Computed values

| Compound | Space group | System | Theory | Result | experimental value |
|---|---|---|---|---|---|
| rock-salt PbSe | Fm-3m | - | PBEsol | atomic volume 28.3 Å^3/atom | volume = 28.45 Å³/atom (120 K, diffraction) |
| Pd2AgZn | P4/mmm, No. 123 | - | SOGGA11 | density of states within about 0.4 eV of the Fermi energy 0.273 states/eV per atom | - |
| Mo2FeCoIr4 | Pmmm, No. 47 | superlattice, 1/1 stacking | r2SCAN | density 16.56 g/cc; average distance from each atom to its closest neighbor 2.661 Å; lattice parameter a 3.752 Å; b-axis lattice constant 3.789 Å; c 7.585 Å; mean bond length at the Fe site for 12-fold coordination 2.666 Å | - |
| VWC2 | Imm2 | - | LDA | density of states within about 0.4 eV of the Fermi energy 0.666 states/eV per atom | - |